DFT results

Mo2Te3S (space group Cm), sheet, 2 layers / r2SCAN+rVV10 (remark: doubtful) / conduction band minimum below the vacuum level: 3.76 eV
SnSSe, two-dimensional structure / HSE06@PBE (remark: doubtful) / conduction band minimum below the vacuum level: 5.28 eV
orthorhombic zirconium diiodide (space group Pmn2_1, No. 31), two-dimensional structure, 2-layer-thick film / DFT-LDA (remark: doubtful: the result may have an error that comes from the set-up or the analysis) / conduction band minimum below the vacuum level: 3.72 eV
indium phosphide, slab cut parallel to the (110) plane, ca. 8 Å thick / GGA-PBEsol / conduction band minimum below the vacuum level: 4.09 eV
rhombohedral sodium niobate (space group R3c, No. 161), (11-20) facet, slab thickness = 8.2 Å / GGA-PBEsol / conduction band minimum below the vacuum level: 4.07 eV
gallium phosphide, (110) facet, slab thickness = 13.5 Å / GGA-PBE / conduction band minimum below the vacuum level: 4.35 eV [experiment: electron affinity = 3.45 eV (single crystal, (110) face, cleaved surface, approximate preliminary value, photoemission)]
Al2PSb (space group R3m), (11-20) surface, 8.3 Å film / GGA-PBE / conduction band minimum below the vacuum level: 4.17 eV
2H-molybdenum ditelluride (space group P6_3/mmc, No. 194), two-dimensional structure, 1 layer thick / DFT-LDA / conduction band minimum below the vacuum level: 4.02 eV [experiment: MoTe2 (P63/mmc): electron affinity = 4.14 eV (film, 5.6 nm, UPS valence edge combined with the Tauc gap)]